First-principles data

Calculations on B₂PSb in No. 160 (+1.5% [0001] uniaxial strain) with PET-OMat-S+D3(BJ) (machine-learned potential) yield a volume of 14.8 Å³ per atom.
Calculations on KSbO₂ in No. 15 with MACE-MPA-0 (machine-learned potential) yield a volume of 20.0 Å³ per atom.
Calculations on La2Y3Ta2O12 in C2/m with SevenNet-l3i5 (machine-learned potential) yield a volume of 14.5 Å³ per atom.
Calculations on BiCdRbI₆ in No. 149 (P = 3 GPa) with r²SCAN yield a volume of 40.3 Å³ per atom.
With r²SCAN, we obtain for RhNb₃ in No. 225 a volume of 16.7 Å³ per atom. As measured, RhNb3 (Pm-3n) has a volume of 16.73 Å³/atom (diffraction).
Calculations on Al₃NAs₂ in No. 44 with PBEsol yield a volume of 17.7 Å³ per atom.
With r²SCAN, we obtain for In2BN2As in P3m1 a volume of 15.8 Å³ per atom.
Calculations on AlPd₆Ta in No. 123 with PBEsol yield a volume of 14.6 Å³ per atom.